Simulation summary

1. VSeTe, 2D form, biaxial in-plane strain ε = +1%: AM05 IP 5.25 eV
2. ScSb3Se4Te2 (R3m): DFT (LDA) mean atomic volume 26.8 Å^3/atom
3. Sm2TiAlO6 (R-3): DFT-PBE formation energy -3.19 eV atom⁻¹
4. MnFeCo3Ni3 (P-4m2), +1% (001) biaxial strain: DFT-PBE ε⊥ (normal to the (001) plane) -1.265 %
5. Sb2Se2Te (R-3m), biaxially strained by +3% in the (0001) plane, cell otherwise fixed: PBE+D3(BJ) wavenumber of the lowest-lying optical phonon at the Brillouin zone centre (negative if imaginary) 49.15 cm⁻¹
6. Cd3SeTe2 (I-4m2): SevenNet-0 (machine-learned potential) formation energy -0.53 eV atom⁻¹
7. B2 RuAl (Pm-3m), at 6 GPa: PET-MAD-S 1.6 (machine-learned potential) (remark: without LO-TO splitting) highest-frequency Γ mode without LO–TO splitting 340 cm⁻¹
8. W2Rh3Co3 (Amm2): PET-OMat-S (machine-learned potential) mean atomic volume 13.1 Å^3/atom
9. ordered InAl0.5Ga0.5S3 (R3): DFT-PBE directionally averaged hole effective mass (harmonic mean) 0.661 mₑ
10. GeSe, sheet, -1.5% biaxial strain in its plane: DFT-PBE strain energy 3.032 meV atom⁻¹, mean normal membrane stress (tension positive) -0.803 N/m
11. Cr3B4 (Immm), +1% (001) biaxial strain: r2SCAN+rVV10 density of states within about 0.2 eV of the Fermi energy 0.645 states/eV per atom
12. hcp Fe, -3% strain applied along the [11-20] axis: PET-OMAD-S (machine-learned potential) mean atomic volume 9.7 Å^3/atom; vs measured: unstrained Fe (Im-3m): volume 11.64 Å³/atom (10 K, diffraction)
13. GaFeO3 (R32), +2.4% (11-20) biaxial strain: DFT-PBEsol (remark: not the ground state) largest atomic spin magnetic moment 3.984 Bohr magnetons; vs measured: unstrained GaFeO3 (Pc2_1n, Pna21): ordered moment 3.9 μB (for Fe, Fe1 site)
14. RuNbN2 (P4/mmm): DFT-PBE mean atomic volume 10.4 Å^3/atom
15. Zr3Cd (Pm-3m): DFT (r2SCAN) (remark: doubtful: it includes the strain energy of another functional's geometry) formation energy -0.09 eV atom⁻¹
16. Mg2TiSnO6 (R3), biaxially strained by -3.6% in the (10-10) plane, cell otherwise fixed: DFT-PBEsol me* 0.87 mₑ
17. ordered Mg0.25Hg0.75Se0.25Te0.75 (P4/mmm): DFT-PBE (remark: doubtful) density of states within about 0.2 eV of the Fermi energy 0.447 states/eV per atom
18. RuNiAl2 (P4/mmm): DFT (r2SCAN) incompressibility 194 GPa
19. Pb6S5Se (P-6m2): DFT-PBEsol formation energy -0.45 eV atom⁻¹
20. Cd2ZnTe3 (Cmc21), +1% (010) biaxial strain: DFT-PBE mean atomic volume 34.7 Å^3/atom
21. Al2ZrO5 (Cmcm), +1% (001) biaxial strain: DFT (r2SCAN) mean atomic volume 11.2 Å^3/atom
22. quartz (SiO2) (P3221), -1.5% strain applied along the [1-100] axis: hybrid DFT (HSE06) calculated bandgap 7.63 eV; vs measured: unstrained SiO2 (quartz, P3121): band gap 9.0 eV (approximate)
23. TiWO5 (I4mm), under 12 GPa pressure: rVV10 mean atomic volume 16.1 Å^3/atom
24. Al7PAs6 (R3): GFN1-xTB (tight binding) G_VRH 29.27 GPa, polycrystalline Young's modulus (Hill) 76.81 GPa, c11 114.0 GPa, c12 48.79 GPa, c13 41.39 GPa, c33 121.5 GPa